Task: estimate the r2SCAN meta-GGA result for L12 YTl₃.
Answer: D_calc 11.01 g/cm³, formation energy with respect to competing phases -24 meV/atom, cohesive energy per atom 2.89 eV/atom and DOS at the Fermi level 0.49 per eV per atom

Experimentally, Cs2 O4 S1 (Pnma) has a volume of 20.00 Å³/atom (diffraction).
Task: estimate the r2SCAN0 result for orthorhombic Cs2 O4 S1 (Pnma).
Answer: volume per atom 20.1 A^3/atom

Task: estimate the r2SCAN+U result for monoclinic Fe5 O9 Pb2 (Cm).
Answer: formation energy from the elements -1.51 eV/atom

Task: estimate the r2SCAN+rVV10 result for BiSbS3 (Pnma).
Answer: formation energy from the elements -0.38 eV/atom

Q: What does r2SCAN meta-GGA give for orthorhombic Cl6 Fe1 Mn2 (Pnnm)?
A: The formation energy from the elements is -1.43 eV/atom.

Q: What does r2SCAN meta-GGA give for tetragonal B1 C2 Ni1 Y2 (P4/nmm)?
A: The volume per atom is 13.6 A^3/atom.

Q: What does r2SCAN+rVV10 give for tetragonal Al2 Fe1 Mn5 (P-4m2)?
A: The volume per atom is 12.9 A^3/atom.

Task: estimate the HSE06 hybrid DFT result for orthorhombic Au1 Cl3 Mg1 (Pnma).
Answer: calculated bandgap energy 4.07 eV